DFT results

cubic cadmium zirconate by PBEsol => polycrystalline Poisson's ratio ν (Hill average) 0.337, longitudinal wave speed cL in a polycrystal 6.414 km/s, vt (polycrystal) 3.181 km/s, Debye characteristic temperature from elastic data 444.4 K
zincblende aluminium phosphide (F4̄3m) by PBEsol => polycrystalline Poisson's ratio ν (Hill average) 0.276, Vickers hardness HV from an empirical formula 6.911 GPa, longitudinal wave speed cL in a polycrystal 7.934 km/s, vt (polycrystal) 4.413 km/s, Debye characteristic temperature from elastic data 534.8 K [experiment: Vickers hardness 9.4 GPa (zincblende), Debye temperature 687 K (300 K)]
c-hafnium dioxide by LDA => polycrystalline Poisson's ratio ν (Hill average) 0.308, longitudinal wave speed cL in a polycrystal 6.385 km/s, vt (polycrystal) 3.362 km/s, Debye characteristic temperature from elastic data 514.0 K [experiment: HfO2 (P21/c): Debye temperature 484 K (polycrystal, from elastic constants, from sonic-resonance elastic moduli); HfO2 (phase not stated): Poisson's ratio 0.25 (bulk value)]
cubic perovskite lead metastannate by PBE => polycrystalline Poisson's ratio ν (Hill average) 0.252, longitudinal wave speed cL in a polycrystal 5.231 km/s, vt (polycrystal) 3.011 km/s, Debye characteristic temperature from elastic data 410.4 K
palladium (Fd3̄m) by r²SCAN => polycrystalline Poisson's ratio ν (Hill average) 0.352, longitudinal wave speed cL in a polycrystal 4.590 km/s, vt (polycrystal) 2.191 km/s, Debye characteristic temperature from elastic data 292.4 K [experiment: Pd (Fm-3m): Debye temperature 267 K; Pd (cubic, Fm-3m): longitudinal speed of sound 4.64 km/s (0 K); Pd (fcc, Fm-3m): Poisson's ratio 0.39 (298 K, annealed), transverse speed of sound 1900 m/s]
alpha-Sn (Fd-3m) by PBEsol => polycrystalline Poisson's ratio ν (Hill average) 0.276, Vickers hardness HV from an empirical formula 3.347 GPa, longitudinal wave speed cL in a polycrystal 3.559 km/s, vt (polycrystal) 1.981 km/s, Debye characteristic temperature from elastic data 201.0 K [experiment: Debye temperature 210 K (gray); Sn (I41/amd): Poisson's ratio 0.34 (polycrystal, rolled), Vickers hardness 0.05 GPa; Sn (phase not stated): longitudinal speed of sound 3.32 km/s (bulk (plate) velocity); Sn (β-Sn (white), I41/amd): transverse speed of sound 1650 m/s (293 K)]
cubic Laves phase LaAl2 (Fd-3m) by r²SCAN => polycrystalline Poisson's ratio ν (Hill average) 0.216, longitudinal wave speed cL in a polycrystal 5.348 km/s, vt (polycrystal) 3.220 km/s, Debye characteristic temperature from elastic data 376.1 K [experiment: Debye temperature 374 K (cubic Laves)]
zincblende zinc telluride by LDA => polycrystalline Poisson's ratio ν (Hill average) 0.294, longitudinal wave speed cL in a polycrystal 3.915 km/s, vt (polycrystal) 2.116 km/s, Debye characteristic temperature from elastic data 235.2 K [experiment: Poisson's ratio 0.3, longitudinal speed of sound 3.8 km/s (298 K), Debye temperature 225.3 K (from elastic constants, ultrasonic elastic constants at low temperature)]
rocksalt carborundum (Fm3̄m) by PBEsol => polycrystalline Poisson's ratio ν (Hill average) 0.171, longitudinal wave speed cL in a polycrystal 11.63 km/s, vt (polycrystal) 7.331 km/s, Debye characteristic temperature from elastic data 1190 K [experiment: SiC (3C, F-43m): Debye temperature 1200 K; SiC (phase not stated): Poisson's ratio 0.19 (bulk value), longitudinal speed of sound 12099 m/s (ceramic), transverse speed of sound 7.27 km/s (approximate)]
titanium orthosilicate (F4̄3m), fixed ZrSiO₄ cell by PBEsol => polycrystalline Poisson's ratio ν (Hill average) 0.286, longitudinal wave speed cL in a polycrystal 8.146 km/s, vt (polycrystal) 4.456 km/s, Debye characteristic temperature from elastic data 517.5 K
LaB6 (Pm-3m) by r²SCAN => polycrystalline Poisson's ratio ν (Hill average) 0.190, longitudinal wave speed cL in a polycrystal 8.819 km/s, vt (polycrystal) 5.455 km/s, Debye characteristic temperature from elastic data 825.0 K [experiment: Poisson's ratio 0.2, Debye temperature 710 K (diffraction, x-ray)]
In₃N₄Sc (Pm3̄m) by LDA => polycrystalline Poisson's ratio ν (Hill average) 0.249, longitudinal wave speed cL in a polycrystal 6.802 km/s, vt (polycrystal) 3.932 km/s, Debye characteristic temperature from elastic data 566.9 K
Na6CdI8 (Fm-3m) by PBEsol => polycrystalline Poisson's ratio ν (Hill average) 0.264, longitudinal wave speed cL in a polycrystal 2.476 km/s, vt (polycrystal) 1.402 km/s, Debye characteristic temperature from elastic data 142.5 K
aluminium arsenide (Pa3̄) by PBE+D3(BJ) => polycrystalline Poisson's ratio ν (Hill average) 0.244, Vickers hardness HV from an empirical formula 6.648 GPa, longitudinal wave speed cL in a polycrystal 5.667 km/s, vt (polycrystal) 3.296 km/s, Debye characteristic temperature from elastic data 395.4 K [experiment: AlAs (F-43m): longitudinal speed of sound 5.7 km/s (approximate, derived from GaAs/AlAs superlattice line frequencies with elastic model, along growth axis, Raman folded acoustic phonons); AlAs (sphalerite, F-43m): microindentation hardness 5 GPa (50 g load), Debye temperature 417 K; AlAs (zincblende, F-43m): Poisson's ratio 0.3]
cubic cesium manganese trifluoride, fixed CsCdF₃ cell by r²SCAN => polycrystalline Poisson's ratio ν (Hill average) 0.255, longitudinal wave speed cL in a polycrystal 3.993 km/s, vt (polycrystal) 2.289 km/s, Debye characteristic temperature from elastic data 288.5 K
gallium(III) nitride (Fm3̄m), fixed AlN cell by PBEsol => polycrystalline Poisson's ratio ν (Hill average) 0.259, longitudinal wave speed cL in a polycrystal 9.164 km/s, vt (polycrystal) 5.226 km/s, Debye characteristic temperature from elastic data 855.0 K [experiment: GaN (P63mc): Poisson's ratio 0.23 (biaxial strain, survey of literature data, x-ray lattice strain); unstrained GaN (P63mc): transverse speed of sound 4.444 km/s (single crystal, average of measured single-crystal elastic constants); unstrained GaN (wurtzite, P63mc): longitudinal speed of sound 8 km/s, Debye temperature 600 K]